Computed values

According to DFT (r2SCAN), CsV₃O₁₂SeTe in P6₃ has a volume of 14.5 Å³/atom. At the DFT (r2SCAN) level, Cr₂AgLi₃O₈ in C2 shows a volume of 12.1 Å³/atom. According to r2SCAN+U, NiLiNaF₆ in P312 has a volume of 11.6 Å³/atom. At the r2SCAN+rVV10 level, SnScCsSe₄ in Pmma shows a volume of 32.4 Å³/atom. According to hybrid DFT (HSE06), PbCl2-type ThS2 in Pnma has a volume of 22.3 Å³/atom. When ThS2 (Pnma) is measured, the volume is 22.25 Å³/atom (diffraction). According to r2SCAN+D4, Hg₂SbF₆ in C2/m has a volume of 17.7 Å³/atom. According to DFT (r2SCAN), CaCo2Ga9 in P6/mmm has a volume of 16.7 Å³/atom. At the DFT (r2SCAN) level, ZnPt(CN)4 in I-4m2 shows a volume of 18.1 Å³/atom. According to HSE06+D3, Bi₂TeSe₂ in R3m has a volume of 28.8 Å³/atom. Measurements on Bi2TeSe2 (R-3m) find a volume of 29.43 Å³/atom (diffraction). At the DFT (r2SCAN) level, Cu₂BaO₂ in Fmmm shows a volume of 14.9 Å³/atom. Measurements on Cu2BaO2 (I41/amd) find a volume of 16.48 Å³/atom (diffraction). At the DFT (r2SCAN) level, Ta₂RaN₄ in Amm2 shows a volume of 18.2 Å³/atom. At the DFT (r2SCAN) level, BeHCl in I2₁2₁2₁ shows a volume of 15.1 Å³/atom. According to DFT (PBEsol), NaRhSn in Pnma has a volume of 20.5 Å³/atom. At the r2SCAN+rVV10 level, PbTlTe₂Br₂ in P4mm shows a volume of 31.5 Å³/atom. At the r2SCAN+rVV10 level, CuAg₃I₃Br in R3m shows a volume of 31.2 Å³/atom. At the r2SCAN+rVV10 level, NbIrAg₂S₄ in R3m shows a volume of 19.2 Å³/atom.